Calculated properties

Ti3Hf2C2N3 (Cm), -3% biaxial strain in the (010) plane | SevenNet-0 (machine-learned potential) | strain energy: 28.61 meV per atom | ⟨σ_∥⟩ (tension positive): -14.97 GPa
silver sulphide (Cmcm), -0.8% biaxial strain in the (001) plane | PBEsol | atomic volume: 19 Å^3/atom; vs expt.: unstrained Ag2S (P21/c): volume 17.97 Å³/atom (diffraction)
CaIrO3-type gallium(III) oxide (Cmcm) | MACE-MPA-0 (machine-learned potential) | atomic volume: 10 Å^3/atom; vs expt.: Ga2O3 (C2/m): volume 10.44 Å³/atom (273 K, diffraction)
ordered AlAs0.5Sb0.5 (R3m), +1% uniaxial strain along [11-20] | PBE | mean lateral strain ε_lat: -0.239 %
PrCuAl3 (I4mm), +1.5% shear strain between [110] and [001] | CHGNet 0.3.0 (machine-learned potential) | strain energy: 0.220 meV per atom | shear component of the stress tensor: 0.263 GPa
Ta2Nb2AsP3 (Pmm2), +2.4% uniaxial strain along [100] | r2SCAN | calculated E_gap: 0.0 eV
CuGa2Al3O8 (P1) | BLYP (remark: doubtful: it includes the strain energy of another functional's geometry) | E_f: -2.4 eV per atom
Sr2HfZrO6 (P4mm) | SevenNet-0 (machine-learned potential) | lowest zone-center optical phonon frequency (negative if imaginary): -117.3 cm⁻¹
Ca2SiCO6 (R32) | SevenNet-l3i5 (machine-learned potential) | atomic volume: 14 Å^3/atom
KScHf2O6 (Amm2) | SevenNet-l3i5 (machine-learned potential) | lowest zone-center optical phonon frequency (negative if imaginary): 26.56 cm⁻¹
PdAuAgIn (F-43m), +1.5% biaxial strain in the (111) plane | MACE-MPA-0 (machine-learned potential) | atomic volume: 18 Å^3/atom
MoCo2 (Fd-3m) | PET-OMat-S (machine-learned potential) (remark: without LO-TO splitting) | ω_max(Γ): 394 cm⁻¹